{"compound": "SiGe", "space_group": "Cm", "method": "GFN1-xTB (tight binding)", "directionally averaged hole effective mass (harmonic mean) [m0]": 0.171}
{"compound": "YSc2InN4", "space_group": "I4/mmm", "method": "DFT-r2SCAN", "remark": "doubtful: two programs disagree under PBEsol", "directionally averaged hole effective mass (harmonic mean) [m0]": 0.536}
{"compound": "GeTe", "space_group": "P6_3/mmc", "method": "PET-OMAD-S (machine-learned potential)", "E_form [eV/atom]": -0.03, "experimental value": "GeTe (R3m): formation enthalpy = -7.8 kcal/mol (298 K)"}
{"compound": "zinc blende ZnSe", "space_group": "F-43m", "system": "+1% equibiaxial strain in (001)", "method": "GW (G₀W₀@PBEsol)", "computed band gap Eg [eV]": 1.97, "experimental value": "unstrained ZnSe (F-43m): band gap = 2.58 eV (298 K, direct)"}
{"compound": "Eu2SrP2O8", "space_group": "R-3m", "method": "DFT-HSE06", "net magnetic moment μ [μ_B/atom]": 1.08}
{"compound": "half-Heusler TiPtSn", "space_group": "F-43m", "system": "+3% biaxial strain in the (001) plane", "method": "DFT-PBEsol", "remark": "without LO-TO splitting", "maximum zone-center phonon frequency (no LO-TO splitting) [cm⁻¹]": 229}
{"compound": "tetragonal InTe", "space_group": "I4/mcm", "method": "DFT-r2SCAN", "volume per atom [Å³/atom]": 33.3, "experimental value": "InTe (Fm-3m): volume = 29.22 Å³/atom (diffraction)"}
{"compound": "LaLuO3", "space_group": "P3m1", "system": "-0.8% equibiaxial strain in (0001)", "method": "HSE06@PBE", "computed direct gap Eg,dir [eV]": 6.132, "experimental value": "LaLuO3 (Pnma): optical gap = 5.6 eV (at an unstated temperature, on a single crystal)"}
{"compound": "Sc2GaPAs2", "space_group": "P-6m2", "method": "DFT-r2SCAN", "density of states within about 0.2 eV of the Fermi energy [states/eV per atom]": 0.292}
{"compound": "Mn5CdSe", "space_group": "P4/mmm", "system": "-1.6% equibiaxial strain in (001)", "method": "DFT-PBEsol", "computed band gap Eg [eV]": 0.00}
{"compound": "K4ZnAsP", "space_group": "R3m", "system": "uniaxial strain ε = +3% along [11-20]", "method": "DFT-PBEsol", "volume per atom [Å³/atom]": 35.1}
{"compound": "In5PAs4", "space_group": "R3m", "method": "DFT-PBEsol", "volume per atom [Å³/atom]": 27.6}
{"compound": "RuNiGe4", "space_group": "R-3m", "system": "uniaxial strain ε = +1% along [11-20]", "method": "DFT-PBEsol", "computed band gap Eg [eV]": 0.00}
{"compound": "TaW2", "space_group": "Fmmm", "system": "-0.75% equibiaxial strain in (001)", "method": "DFT-PBE", "lattice parameter a [Å]": 3.192, "cell parameter along the b axis [Å]": 4.539, "lattice constant c [Å]": 13.72, "density ρ [g/cm³]": 18.33, "average nearest-neighbor distance [Å]": 2.747, "shortest Ta nearest-neighbour distance [Å]": 2.775}
{"compound": "Cd8Se3Te5", "space_group": "Pm", "system": "Pm-ordered, unlike-pair fraction 54%", "method": "MACE-MPA-0 (machine-learned potential)", "volume per atom [Å³/atom]": 34.2}
{"compound": "FeSi", "space_group": "Pm-3m", "method": "PET-OMat-S (machine-learned potential)", "volume per atom [Å³/atom]": 10.5}
{"compound": "Li4GeCO6", "space_group": "C2", "method": "DFT-PBEsol", "directionally averaged hole effective mass (harmonic mean) [m0]": 2.212}
{"compound": "Zn3WN4", "space_group": "Pmn21", "system": "-3.6% biaxial strain in the (100) plane", "method": "PBE0@PBE", "computed direct gap Eg,dir [eV]": 4.945}
{"compound": "MgZnSSe", "space_group": "P3m1", "system": "pressure: 6 GPa", "method": "PBEsol+U", "average electron effective mass [m0]": 0.20}
{"compound": "Lu2O3", "space_group": "R-3c", "method": "DFT-PBE", "volume per atom [Å³/atom]": 14.0, "experimental value": "Lu2O3 (I213): volume = 14.02 Å³/atom (diffraction)"}
{"compound": "WMoSe4", "space_group": "P-6m2", "system": "-1% equibiaxial strain in (0001)", "method": "PBE+D3(BJ)", "average electron effective mass [m0]": 0.46}
{"compound": "HfNbAlC", "space_group": "P6_3mc", "method": "SevenNet-l3i5 (machine-learned potential)", "volume per atom [Å³/atom]": 15.7}
{"compound": "Mo3VS8", "space_group": "Pmm2", "system": "biaxially strained by +1% in the (010) plane, cell otherwise fixed", "method": "DFT (LDA)", "density of states within about 0.4 eV of the Fermi energy [states/eV per atom]": 0.238}
{"compound": "Mn2AlB2 MAB phase", "space_group": "Cmmm", "method": "DFT-PBE", "net magnetic moment μ [μ_B/atom]": 0.16}
{"compound": "PbCd2SSe2", "space_group": "P-3m1", "method": "DFT-PBE", "remark": "doubtful: the gap is so narrow that the bands may be inverted", "average electron effective mass [m0]": 0.20}
{"compound": "WMo3O8", "space_group": "Pmm2", "method": "r2SCAN+rVV10", "volume per atom [Å³/atom]": 11.3}
{"compound": "gamma-TiCu", "space_group": "P4/nmm", "method": "DFT-PBE", "total density of states (TDOS) at EF [states/eV per atom]": 0.617, "average Fermi velocity [10⁵ m/s]": 3.895}
{"compound": "Ta2Te5", "space_group": "I4/mmm", "method": "MACE-MPA-0 (machine-learned potential)", "C11 [GPa]": 48.16, "C12 [GPa]": 53.61, "C13 [GPa]": 24.48, "C33 [GPa]": 36.38, "C44 [GPa]": 4.90}
{"compound": "CuI", "space_group": "P4/nmm", "system": "uniaxial strain ε = -2% along [110]", "method": "PBE+D3(BJ)", "strain-induced change in total energy [meV/atom]": 0.090, "tension-positive uniaxial stress [GPa]": -0.062}
{"compound": "NaSr2O6I", "space_group": "Fm-3m", "method": "DFT-PBE", "average electron effective mass [m0]": 0.48}
{"compound": "TiS2", "space_group": "P-3m1", "system": "in the unit cell of SnS2", "method": "PBE+D3(BJ)", "GH [GPa]": 15.74, "Young's modulus E in the Hill approximation [GPa]": 30.96, "C11 [GPa]": 77.21, "C12 [GPa]": 1.92, "C13 [GPa]": -4.74}
{"compound": "WSSe", "system": "2D slab, both in-plane lattice constants changed by +3%", "method": "rSCAN", "computed band gap Eg [eV]": 1.11}